Calculations on BiAlPAs (space group R3m, No. 160) with PET-OMat-S (machine-learned potential) (remark: without LO-TO splitting) yield a highest Γ-point phonon frequency of 406 cm^-1.
Calculations on titanium tantalum carbide (TiTaC$_{2}$) (space group Pmmn, No. 59) (+1.5% [001]/[100] shear strain) with GGA-PBEsol (remark: without LO-TO splitting) yield a highest Γ-point phonon frequency of 681 cm^-1.
With SevenNet-l3i5+D3(BJ) (machine-learned potential), we obtain for zinc-blende InAs (space group F-43m) (remark: without LO-TO splitting) a highest Γ-point phonon frequency of 202 cm^-1. As measured, it has a highest zone-centre phonon of 217.4 cm⁻¹ (zincblende, 300 K, polarized micro-Raman).
With GGA-PBEsol, we obtain for MgZnPI (space group P3m1) (+1.6% biaxial strain in the (0001) plane) (remark: without LO-TO splitting) a highest Γ-point phonon frequency of 366 cm^-1.
With EAM (force field), we obtain for hcp cobalt metal (ε$_{biax}$ = +1.2% in the (0001) plane) (remark: without LO-TO splitting) a highest Γ-point phonon frequency of 362 cm^-1.
Calculations on AlBNP (space group P$\bar{6}$m2, No. 187) (ε$_{biax}$ = +1.5% in the (0001) plane) with PBE+D3(BJ) (remark: without LO-TO splitting) yield a highest Γ-point phonon frequency of 967 cm^-1.
Calculations on indium gallium antimonide (InGaSb$_{2}$) (space group P3m1, No. 156) (+3% [11$\bar{2}$0]/[1$\bar{1}$00] shear strain) with GGA-PBEsol (remark: without LO-TO splitting) yield a highest Γ-point phonon frequency of 204 cm^-1.
Calculations on 6H-Ba$_{4}$Ta$_{2}$O$_{9}$ (space group P6$_{3}$/m, No. 176) (ε$_{biax}$ = -1.2% in the (0001) plane) with PET-OMAD-S (machine-learned potential) (remark: without LO-TO splitting) yield a highest Γ-point phonon frequency of 790 cm^-1.
With GGA-PBEsol, we obtain for indium aluminum nitride (InAlN$_{2}$) (space group R3m, No. 160) (remark: without LO-TO splitting) a highest Γ-point phonon frequency of 717 cm^-1.
With MACE-MPA-0 (machine-learned potential), we obtain for antifluorite dimagnesium plumbide (remark: without LO-TO splitting) a highest Γ-point phonon frequency of 188 cm^-1.
With MACE-MPA-0 (machine-learned potential), we obtain for BaSrGa4 (space group Pmmm) (on the lattice of BaCaGa4) (remark: without LO-TO splitting) a highest Γ-point phonon frequency of 199 cm^-1.
With GGA-PBE, we obtain for rubidium silver selenide (Rb$_{5}$AgSe$_{3}$) (space group P$\bar{6}$2m, No. 189) (remark: without LO-TO splitting) a highest Γ-point phonon frequency of 146 cm^-1.
With PW91, we obtain for a nanosheet of H$_{2}$MnO$_{2}$ (+2% in-plane biaxial strain) (remark: without LO-TO splitting) a highest Γ-point phonon frequency of 3646 cm^-1.
With PET-OMat-S (machine-learned potential), we obtain for zirconium chromium molybdenum nitride (ZrCrMo$_{4}$N$_{6}$) (space group P3m1, No. 156) (remark: without LO-TO splitting) a highest Γ-point phonon frequency of 580 cm^-1.
Calculations on α-PbO (space group P4/nmm) (+1.5% biaxial strain in the (001) plane) with LDA (remark: without LO-TO splitting) yield a highest Γ-point phonon frequency of 410 cm^-1.
Calculations on cesium rubidium chloride (Cs$_{2}$RbCl$_{3}$) (space group I4/mmm, No. 139) with SevenNet-l3i5 (machine-learned potential) (remark: without LO-TO splitting) yield a highest Γ-point phonon frequency of 125 cm^-1.